Computed values

Formula	Space group	System	Functional	Remark	Result	measured
Zn₂VO₄	Imma	(001) face	r²SCAN	-	γ_surf 0.70 J/m2	-
Rb₂P₂S₆	Immm	-	HSE06	-	theoretical VBM–CBM gap 2.83 eV	-
Li₃HgN	Pm3̄m	-	r²SCAN	-	magnetization M 0.00 μB/atom	-
Cs2MgH4	I4/mmm	-	r²SCAN	-	ρ 3.58 g/cm³; formation energy with respect to competing phases 6 meV atom⁻¹; cohesive energy (E_coh) 2.10 eV atom⁻¹	-
KCaSiO3(OH)	P21	-	r2SCAN+rVV10	-	K0 82 GPa	-
Rb2Te	P63/mmc	(0001) surface	r²SCAN	may be polar	γ_surf 0.37 J/m2	-
tetragonal pentavanadium trisilicide	-	-	r²SCAN	-	ρ 5.48 g/cm³; formation energy with respect to competing phases -74 meV atom⁻¹; cohesive energy (E_coh) 5.28 eV atom⁻¹; D(EF) 0.58 per eV per atom	density = 5.321 g/cm³ (X-ray)
FeCo₃Al₂	P3̄m1	double counting: fixed, bands: r2scan, kelvin: 600	r2SCAN+DMFT at 600 K with a fixed double counting, paramagnetic	-	DMFT-calculated electronic gap of the paramagnet 0.0 eV; maximum persistent local moment μ_loc (one Cartesian component, paramagnetic DMFT) 2.52 Bohr magnetons; maximum instantaneous local moment along a single axis (DMFT) 2.75 Bohr magnetons	-
Na4P2S6	C2/m	-	diffusion Monte Carlo on cohesion (with LDA's fixed nodes, against r2SCAN)	-	diffusion Monte Carlo correction to the cohesive energy 0.00 eV atom⁻¹	-
Mn5O8	C2/m	-	r2SCANh	-	theoretical min. direct gap 2.13 eV; ρ 4.99 g/cm³; formation energy with respect to competing phases 3 meV atom⁻¹	density = 4.85 g/cm³ (monoclinic, 293 K)
half-Heusler ScPtSb	-	(110) face	r²SCAN	-	γ_surf 1.35 J/m2	-
hexagonal dinickel silicide	-	(112̄4) face, no spin	r²SCAN	-	γ_surf 2.00 J/m2	-
crednerite CuMnO₂	-	-	r2SCAN+U	-	theoretical min. direct gap 1.41 eV	-
Ti3NbIn2C2	P3m1	-	r²SCAN	-	G-modulus 106 GPa; elastic modulus (E) 257 GPa	-
LiAg₂Cl₃	Cmc2₁	-	r²SCAN	-	magnetization M 0.00 μB/atom	-
Cs₂BeO₂	P2₁/c	-	HSE06	-	theoretical min. direct gap 4.18 eV; theoretical fundamental gap including spin–orbit effects 4.13 eV	-
Co₁₀Ge₃O₁₆	R3̄m	(112̄6) face	r²SCAN	may be polar	γ_surf 1.37 J/m2	-
nickelphosphide (trinickel phosphide)	-	-	r²SCAN	-	volume 10.6 Å3/atom	volume = 10.98 Å³/atom (diffraction)
ZrAsTe	Immm	-	r2SCAN+D4	-	ΔEf -1.03 eV atom⁻¹	-
CoNi₃Si₄	Pm	-	r²SCAN	-	K0 190 GPa	-
Ba₂SiSe₄	P2₁/m	-	HSE06	-	theoretical VBM–CBM gap 3.25 eV	-
B2 TaMo	-	-	r²SCAN	-	ρ 13.83 g/cm³; formation energy with respect to competing phases -8 meV atom⁻¹; cohesive energy (E_coh) 6.99 eV atom⁻¹; D(EF) 0.57 per eV per atom	-
Rb₂AgVS₄	Fddd	-	derived from G₀W₀@HSE06	-	G₀W₀ quasiparticle gap opening relative to HSE06 0.57 eV	-
perovskite ScVO₃	-	j: 1.2, double counting: following, bands: r2scan, kelvin: 600	r2SCAN+DMFT at 600 K with J = 1.2 eV	-	magnetic-ion contribution to the states at the poorer edge of the DMFT gap (0 if there is no gap or a wide band sets it) 83 %	-